DFT results

At the r2SCAN level, TcLaK₁₄Si₄O₂₀ (No. 82) shows a volume of 17.0 Å3/atom.
At the r2SCAN+rVV10 level, CoY₂Se₂F₄ (No. 2) shows a volume of 16.3 Å3/atom.
At the r2SCAN level, Zn₃PtPdIrCoCr (No. 99) shows a volume of 13.6 Å3/atom.
According to r2SCAN, TiZr₂O₆ (No. 2) has a volume of 11.3 Å3/atom.
According to r2SCAN+rVV10, V3Te2 (I4/mmm) has a volume of 19.8 Å3/atom.
In experiments on Co5Y (P6/mmm), the volume is 13.88 Å³/atom (diffraction). According to r2SCAN, CaCu5-type Co₅Y has a volume of 13.8 Å3/atom.
According to r2SCAN, ThZrNbSb (Cmcm) has a volume of 25.0 Å3/atom.
At the r2SCAN+U level, AlCoAg₂F₇ (No. 15) shows a volume of 12.6 Å3/atom.
According to r2SCAN, Zn2AuInO4 (P63/mmc) has a volume of 13.2 Å3/atom.
According to r2SCAN+rVV10, ZrPdF₈ (No. 123) has a volume of 12.7 Å3/atom.
At the r2SCAN+U level, Ti₂Ge₂O₅ (No. 12) shows a volume of 15.6 Å3/atom.
At the r2SCAN level, Mg2ScNbO6 (R3) shows a volume of 11.0 Å3/atom.
At the r2SCAN level, AlTaOs₂ (No. 123) shows a volume of 14.8 Å3/atom.
According to r2SCAN, Ga₂CdO₂ (No. 14) has a volume of 16.0 Å3/atom.
According to r2SCAN+U, FeAgRbF₆ (No. 119) has a volume of 16.2 Å3/atom.
According to r2SCAN, Os₃MnLi (No. 2) has a volume of 14.9 Å3/atom.
At the r2SCAN+rVV10 level, Sn₂MgBaSe₆ (No. 15) shows a volume of 29.3 Å3/atom.
At the r2SCAN level, CuWO3 (P4mm) shows a volume of 13.5 Å3/atom.
According to r2SCAN, Al₃LuO₆ (No. 14) has a volume of 9.5 Å3/atom.
According to r2SCAN+rVV10, RuInAs2 (Pmn21) has a volume of 19.0 Å3/atom.
According to r2SCAN, Hf₂SiN₄ (No. 14) has a volume of 10.9 Å3/atom.
According to r2SCAN, MoIr₂CrO₁₀ (No. 7) has a volume of 10.7 Å3/atom.
At the r2SCAN+U+rVV10 level, TiSnO2 (R-3m) shows a volume of 14.1 Å3/atom.
At the r2SCAN+U+rVV10 level, Sn3VO5 (P1) shows a volume of 16.4 Å3/atom.